Simulation summary

Crystal	System	lab value	Theory	Result
2H-WSSe	-	-	PBE+D3(BJ)	formation energy -0.76 eV per atom
antiperovskite tetracobalt nitride	+1.12% [001]/[110] shear strain	Co4N (Pm-3m): ordered moment 1.48 μB (film, for Co, 300 K, XMCD)	PBEsol	density of states within about 0.2 eV of the Fermi level 1.374 states/eV per atom; spin polarisation near the Fermi level -80.74 %; largest spin moment on one atom 1.926 μB